Computed values

Within HSE, SrGa2B2O7 [R32, no. 155] is found to have an atomic volume of 14.7 Å^3/atom. In experiments on SrGa2B2O7 (Cmcm), the volume is 11.67 Å³/atom (diffraction).
Ba2FeTaO6 [Fm-3m] was studied in PET-OMat-S (machine-learned potential) (remark: not the ground state), where its atomic volume equals 13.8 Å^3/atom.
Within r²SCAN, magnesium gallium bismuth oxide (Mg2GaBiO6) [R3, no. 146] is found to have an atomic volume of 10.9 Å^3/atom.
Within PET-OMat-S (machine-learned potential), Ti6Mo3WAl2 [I4mm] is found to have an atomic volume of 16.2 Å^3/atom.
Within r2SCAN+D3(BJ), ordered Sc0.25Al0.75N [R3m, no. 160] is found to have an atomic volume of 11.3 Å^3/atom.
Within r2SCAN+D4+SOC, Zn4S3Se [P-4m2] is found to have an atomic volume of 20.1 Å^3/atom.
CaInGeH [P3m1, no. 156] was studied in DFT-LDA, where its atomic volume equals 18.9 Å^3/atom.
ordered PtCo2Al0.5Ga2.5 [I4/mmm, no. 139] was studied in optPBE-vdW, where its atomic volume equals 13.1 Å^3/atom.
ordered HgSe0.5Te0.5 [I-42d, no. 122] was studied in PET-OMat-S (machine-learned potential), where its atomic volume equals 33.8 Å^3/atom.
YAsO2S [P3m1, no. 156] was studied in DFT-LDA, where its atomic volume equals 14.6 Å^3/atom.
In2Al5As4P3 [R3m] (-0.5% biaxial strain in the (0001) plane) was studied in PET-OMAD-S (machine-learned potential), where its atomic volume equals 23.0 Å^3/atom.
Within HSE, ZrScInAl [I4/mmm] is found to have an atomic volume of 20.6 Å^3/atom.
Within SCAN+rVV10, nickel rhenium oxide (NiRe2O8) [P-3m1, no. 164] is found to have an atomic volume of 15.0 Å^3/atom.
ordered Zn0.5Cd0.5Se [Cmmm, no. 65] was studied in LAK, where its atomic volume equals 28.3 Å^3/atom.
Within DFT-LDA, scheelite-type CaMoO4 [I41/a] is found to have an atomic volume of 12.3 Å^3/atom. Experiment gives CaMoO4 (I41/a) a volume of 12.99 Å³/atom (298 K, diffraction).
Within HSE, Ba2TaS2Se2 [I4/mmm, no. 139] is found to have an atomic volume of 27.0 Å^3/atom.
Within GGA-PBEsol, lanthanum zirconium nitride (LaZr2N3) [I4/mmm, no. 139] is found to have an atomic volume of 13.8 Å^3/atom.
Ni2PtAu9 [C2/m] was studied in HSE (remark: doubtful), where its atomic volume equals 16.6 Å^3/atom.
Ba2CaZn3O3S3 [R3, no. 146] (-1.5% biaxial strain in the (0001) plane) was studied in GGA-PBEsol, where its atomic volume equals 19.0 Å^3/atom.
intermetallic Mn2Co3Al [Cmmm, no. 65] (+1.5% biaxial strain in the (100) plane) was studied in GGA-PBEsol, where its atomic volume equals 11.3 Å^3/atom.
Sn2Pb3Se6 [C2] was studied in SCAN+rVV10, where its atomic volume equals 29.4 Å^3/atom.
Within HSE, MoRe8 [I4/mmm] is found to have an atomic volume of 14.7 Å^3/atom.
Within AM05, ordered Ba0.5Ca0.5ZnPb [P-3m1, no. 164] is found to have an atomic volume of 27.8 Å^3/atom.
Within r²SCAN, lead tin oxide (PbSn4O9) [C2, no. 5] is found to have an atomic volume of 15.7 Å^3/atom.
Within PET-OMat-S (machine-learned potential), Li2RbPSeS3 [Cm, no. 8] is found to have an atomic volume of 23.9 Å^3/atom.
ordered Sn0.5Ge0.5S0.5Se0.5 [R3m, no. 160] (+1.5% biaxial strain in the (0001) plane) was studied in MS0, where its atomic volume equals 24.2 Å^3/atom.
Y3Ir2Pd [P4/mmm] was studied in MS-PBEl, where its atomic volume equals 20.4 Å^3/atom.
intermetallic Ti4TaW3Al2 [P4mm, no. 99] was studied in GGA-PBEsol, where its atomic volume equals 15.9 Å^3/atom.
barium strontium cadmium oxide (BaSr2Cd2O5) [C2/m, no. 12] was studied in GGA-PBEsol, where its atomic volume equals 15.8 Å^3/atom.
Within HSE, intermetallic Pd2CuZn [C2/m, no. 12] is found to have an atomic volume of 14.1 Å^3/atom.
MgCu2HfTe4 [I-42m] was studied in GGA-PBEsol, where its atomic volume equals 29.1 Å^3/atom.
Sn2Si7Ge [Cm] was studied in GGA-PBEsol, where its atomic volume equals 22.8 Å^3/atom.